First-principles data

Task: estimate the DFT-LDA result for orthorhombic MnIr2 in Cmmm (remark: doubtful).
Answer: mean atomic volume 12.8 A^3/atom

Q: What does r²SCAN give for monoclinic ordered TaSi0.5Ge0.5 in P2/m?
A: The mean atomic volume is 16.1 A^3/atom.

Q: What does PET-OMat-S (machine-learned potential) give for CoAgSn2 in P-3m1?
A: The mean atomic volume is 20.3 A^3/atom.

Task: estimate the optPBE-vdW result for trigonal Zr3SSe5 in P3m1.
Answer: mean atomic volume 26.1 A^3/atom

Q: What does PET-OMat-S (machine-learned potential) give for rhombohedral MnPtBr6 in R-3?
A: The mean atomic volume is 27.4 A^3/atom.

Task: estimate the GGA-PBEsol result for cubic CoSn2 in Fm-3m (+0.5% biaxial strain parallel to (001)).
Answer: mean atomic volume 19.2 A^3/atom
Experimentally, unstrained CoSn2 (I4/mcm) has a volume of 18.42 Å³/atom (diffraction).

Task: estimate the GGA-PBEsol result for orthorhombic Ti3SnO8 in Immm.
Answer: mean atomic volume 10.8 A^3/atom

Task: estimate the GGA-PBEsol result for cubic LiZrPtGa in F-43m (+4.5% biaxial strain parallel to (001)).
Answer: mean atomic volume 16.1 A^3/atom

Q: What does optB88-vdW give for Li2ZnSiTe4 in I-42m?
A: The mean atomic volume is 29.5 A^3/atom.

Q: What does PET-OMat-S (machine-learned potential) give for monoclinic HfZr2N in C2?
A: The mean atomic volume is 18.0 A^3/atom.

Q: What does rVV10 give for Ca2CuZn in R3m?
A: The mean atomic volume is 27.7 A^3/atom.

Q: What does r2SCAN+D3(BJ) give for AsP7S12 in P1?
A: The mean atomic volume is 22.7 A^3/atom.